Computed values

1. Co₃Fe₂Pd (#99): PBEsol calculated bandgap 0.0 eV
2. Pb₅SSe₂Te₂ (#166): PBEsol mean atomic volume 30 Å³ per atom
3. C₃HfZr₂ (#71): MS-B86bl mean atomic volume 13 Å³ per atom
4. As₂LuO₈Sc (#119), sheared by +4.5% between the [001] and [100] axes: PBEsol (remark: without LO-TO splitting) maximum zone-center phonon frequency (no LO-TO splitting) 892 cm^-1
5. Ag₃CaGa₂ (#65), +2% biaxial (001) strain at constant perpendicular cell length: optB88-vdW calculated bandgap 0.0 eV
6. BaSnTe₂ (#166): rSCAN (remark: doubtful) reciprocal of the direction-averaged inverse hole effective mass 0.359 m_e
7. AlCa₂Zn₃ (#8): PBEsol E_form -0.3 eV per atom
8. CdMg₂S₂Se₄Zn₃ (#1): PET-OMat-S+D3(BJ) (machine-learned potential) aggregate shear-wave velocity VS 2.185 km s⁻¹, Debye temperature from elastic constants 255.2 K
9. BaSr₃Te₄ (#123): r2SCAN+D4 mean atomic volume 39 Å³ per atom
10. InS3 (P1): LDA mean atomic volume 23 Å³ per atom
11. HfNaS₂ (#166): PBEsol incompressibility 67 GPa
12. AlO₃Sn (#162): PBEsol elastic tensor component C13 54.08 GPa, elastic tensor component C33 158.5 GPa, elastic tensor component C44 23.86 GPa, Poisson's ratio from the Hill-averaged bulk and shear moduli 0.314, polycrystalline longitudinal sound velocity 6.053 km s⁻¹, aggregate shear-wave velocity VS 3.153 km s⁻¹
13. Cd₂Rb₂S₄Sr (#12), (001) plane strained biaxially by -1%: r2SCAN+D3(BJ) mean atomic volume 28 Å³ per atom
14. silver(I) tetrafluoroborate (AgBF₄) (#63): HSE06 mean atomic volume 14 Å³ per atom; vs expt.: AgBF4 (Pnma): volume = 12.09 Å³/atom (diffraction)
15. Cd₃SeTe₃Zn (#160), (101̄0) plane strained biaxially by -0.75%: optB88-vdW calculated bandgap 0.3 eV
16. Al₂BN₃ (#9): PBEsol static relative permittivity 9